| formula | space group | method | ΔE_f [eV per atom] | lab value |
|---|---|---|---|---|
| tetragonal ThCu2Si2 | I4/mmm, no. 139 | r2SCAN+rVV10 | -0.61 | - |
| orthorhombic perovskite sodium magnesium fluoride | - | DFT (r2SCAN) | -3.51 | formation enthalpy -1716 kJ/mol (298 K) |
| trigonal CsCuAu2S2 | P-31m, no. 162 | r2SCAN+rVV10 | -0.55 | - |
| orthorhombic V2Mo2O11 | Imm2, no. 44 | r2SCAN+rVV10 | -2.25 | - |